Simulation summary

Formula, Symmetry, System, experiment, Method, Remark, Computed E_gap [eV]
tetragonal Ca₆SnGeO₂, #139, -, -, PBE+D3, -, 0.0
Mo3ReS5Se3, P3m1, +1.6% biaxial strain in the (0001) plane, -, DFT-LDA, -, 0.0
Zr6FeTe2, P-62m, -, -, RPBE, -, 0.0
CuMgS2, C2/m, -, -, WC, -, 0.0
trigonal LaYLu₂O₆, #164, -, -, DFT (PBEsol), -, 3.1
rhombohedral LuTlPI, #160, -2.4% isotropic strain within the (0001) plane, -, HSE06@PBE, -, 2.3
ScTeCl, -, "nanosheet, uniaxial ΔL/L0 = +3.6% along the in-plane direction orthogonal to a shortest lattice vector", -, DFT (PBE), -, 2.1
rhombohedral In₂GaAlP₄, #160, "ε_[11-20] = -1.2%, uniaxial", "unstrained Al0.25Ga0.25In0.5P (alloy, F-43m): band gap 2.25 eV (disordered alloy, at direct-indirect crossover composition)", DFT (PBE), -, 0.8
monoclinic diantimony pentoxide (Sb₂O₅), #14, +0.8% isotropic strain within the (100) plane, Sb2O5 (phase not stated): band gap 3.0 eV (anodic passive film on the metal), hybrid DFT (HSE06), -, 1.8
orthorhombic tin(IV) oxide (SnO₂), #74, -, SnO2 (phase not stated): band gap 3.6 eV (macroscopic bulk), HSE06@PBE, -, 3.5
hexagonal VMo₃S₈, #187, -, -, rev-vdW-DF2, -, 0.0
hexagonal WMoSe₄, #187, -, "Mo0.5W0.5Se2 (monolayer, P63/mmc): optical gap 1.65 eV (monolayer, 12 K, photoluminescence)", GLLB-SC, -, 1.2
hexagonal Tl₃Mg, #194, "+3% strain along [11-20], no Poisson relaxation", -, WC, -, 0.0
monoclinic Mg₂CdCaTe₄, #8, -, -, DFT (PBEsol), -, 1.8
Hf2Zr2CN2, R3m, -0.75% biaxial strain in the (0001) plane, -, DFT (PBE), -, 0.0
trigonal ScFeAl₂O₆, #164, -, -, DFT (PBEsol), not the ground state; doubtful: the gap is so narrow that the bands may be crossed or inverted, 0.1
orthorhombic Ga₂PAs, #26, -, "GaP0.5As0.5 (alloy, F-43m): band gap 2.05 eV", DFT (PBE), -, 0.8
InS, C2/m, on the lattice of InSe, "unstrained InS (β, orthorhombic, Pnnm): band gap 2.07 eV (indirect)", GW (G0W0 from PBE), -, 1.6
Mo3Ag, P2/m, +3% uniaxial strain along [100], -, DFT (r2SCAN), -, 0.0
Ca2ScNbO6, I4/m, -, -, hybrid DFT (HSE06), -, 4.7
orthorhombic disilicon dinitride oxide (Si₂N₂O), #36, under an applied pressure of 4 GPa, -, HSEsol, -, 6.8
GeSi2, P-3m1, +2.4% biaxial strain in the (0001) plane, -, GW (G0W0 from PBE), -, 0.8
fluorite calcium difluoride, -, +0.5% isotropic strain within the (001) plane, unstrained CaF2 (Fm-3m): band gap 11.8 eV, PBE+D3, -, 7.0
tetragonal Rb₃NbO₈, #121, -1.5% isotropic strain within the (100) plane, -, HSE06@PBE, -, 5.2